{"compound": "barium yttrium oxide Ba3Y4O9", "space_group": "R-3", "system": "using the Ba3In4O9 cell parameters", "method": "evGW0@r2SCAN", "computed lowest direct bandgap [eV]": 5.411, "measured": "unstrained Ba3Y4O9 (R3): band gap = 5.59 eV (powder, diffuse reflectance)"}
{"compound": "Al3 As4 In2 P1", "space_group": "I-4m2", "system": "at a pressure of 4 GPa", "method": "optB88-vdW", "computed lowest direct bandgap [eV]": 1.211}
{"compound": "O2 Si1", "space_group": "Ibam", "system": "uniaxially strained by -3.6% along [100]", "method": "non-SCC DFTB (tight binding)", "V/N [Å^3/atom]": 12, "measured": "unstrained O2 Si1 (P3221): volume = 12.58 Å³/atom (298 K, diffraction)"}
{"compound": "monoclinic HfO2", "space_group": "P21/c", "method": "HSE12", "computed bandgap [eV]": 6.1, "measured": "band gap = 5.7 eV (monoclinic)"}
{"compound": "Ag1 As1 O3", "space_group": "C2/m", "method": "SevenNet-0 (machine-learned potential)", "E_form [eV/atom]": -0.9}
{"compound": "lanthanum molybdenum gallium carbide LaMo2Ga2C", "space_group": "P4/mmm", "method": "PBEsol", "K0 [GPa]": 158}
{"compound": "Mg4 Pb1 S1 Se2 Te2", "space_group": "Cm", "method": "r2SCAN", "CBM effective mass [mₑ]": 0.48}
{"compound": "lead oxide Pb2O3", "space_group": "P2_1/c", "system": "uniaxially strained by +3% along [100]", "method": "AM05", "computed bandgap [eV]": 1.1}
{"compound": "intermetallic AgScZr2", "space_group": "Pmm2", "method": "r2SCAN", "density [g/cm^3]": 6.402, "avg. NN distance rNN [Å]": 3.028, "cell length a [Å]": 3.231, "unit cell dimension b [Å]": 3.235, "c-axis lattice parameter [Å]": 8.321, "mean distance between the silver site and the 12 closest atoms [Å]": 3.076}
{"compound": "intermetallic Au4CuSn", "space_group": "Cmmm", "method": "PBEsol", "average DOS within approximately ±0.2 eV of the Fermi level [states/eV per atom]": 0.309, "direction-averaged Drude plasma frequency [eV]": 7.347, "product of resistivity and electron mean free path, averaged over directions [10⁻¹⁶ Ω m²]": 9.861}
{"compound": "ZnCrF6", "space_group": "R-3", "method": "PET-OMat-S (machine-learned potential)", "V/N [Å^3/atom]": 13}
{"compound": "intermetallic TaRuRhAl", "space_group": "I-4m2", "method": "r2SCAN+SOC", "computed bandgap [eV]": 0.0}
{"compound": "K2CaMgF6", "space_group": "Fm-3m", "system": "on the lattice of Rb2CaMgF6", "method": "HSE06", "computed bandgap [eV]": 8.7}
{"compound": "intermetallic PdInBi", "space_group": "P6_3mc", "method": "HSE06", "remark": "without LO-TO splitting", "highest phonon wavenumber at q = 0 (without LO–TO splitting) [cm-1]": 150}
{"compound": "potassium tantalum oxide KTaO3", "space_group": "Pm-3m", "system": "+2.4% [110]/[001] shear strain", "method": "HSE06+BSE", "RI at 589 nm (incl. excitons)": 2.374, "measured": "unstrained KTaO3 (Pm-3m): refractive index = 2.152 (single crystal, refractive index at 1539 nm)"}
{"compound": "H1 Li1 Se1", "space_group": "Cc", "system": "uniaxial ε_[001] = +1.6%, ε⊥ = 0", "method": "MN15", "computed lowest direct bandgap [eV]": 4.979, "uniaxial stress (tension positive) [GPa]": 0.475}
{"compound": "As1 Ga3 P2", "space_group": "P3m1", "system": "-2.25% equibiaxial strain in (0001)", "method": "GFN1-xTB (tight binding)", "V/N [Å^3/atom]": 22}
{"compound": "intermetallic MgHfIrAl", "space_group": "F-43m", "method": "SevenNet-0 (machine-learned potential)", "K0 [GPa]": 132}
{"compound": "C6 Mo3 Si2 Ti1", "space_group": "P3m1", "system": "uniaxially strained by +1.5% along [0001]", "method": "r2SCAN+rVV10", "average DOS within approximately ±0.4 eV of the Fermi level [states/eV per atom]": 0.414}
{"compound": "2H-TaS2", "system": "uniaxially strained by -1.5% along [11-20]", "method": "rVV10", "average DOS within approximately ±0.2 eV of the Fermi level [states/eV per atom]": 0.809, "E_strain [meV atom⁻¹]": 2.312, "uniaxial stress (tension positive) [GPa]": -2.598}
{"compound": "intermetallic Mg2ScSn", "space_group": "P4/mmm", "system": "ε_biax = +2.4% in the (001) plane, all other strains zero", "method": "SG4", "average DOS within approximately ±0.2 eV of the Fermi level [states/eV per atom]": 0.394, "average electron speed at the Fermi level [10⁵ m/s]": 6.243, "E_strain [meV atom⁻¹]": 11.41, "mean in-plane stress σ∥ (positive = tensile) [GPa]": 3.409}
{"compound": "C1 Si7", "space_group": "P-4m2", "system": "+0.5% equibiaxial strain in (001)", "method": "MEAM (force field)", "E_strain [meV atom⁻¹]": 0.483, "mean in-plane stress σ∥ (positive = tensile) [GPa]": 0.883}
{"compound": "ordered CdSe0.6Te0.4", "space_group": "R3m", "system": "uniaxially strained by -0.75% along [0001]", "method": "MACE-MPA-0 (machine-learned potential)", "V/N [Å^3/atom]": 33}
{"compound": "CaYB2O6", "space_group": "R-3", "method": "PBEsol", "G_Hill [GPa]": 38.46, "VRH-averaged elastic modulus E [GPa]": 102.3, "elastic stiffness c11 [GPa]": 183.6, "elastic stiffness c12 [GPa]": 84.60, "elastic stiffness c13 [GPa]": 74.58, "elastic stiffness c33 [GPa]": 107.7}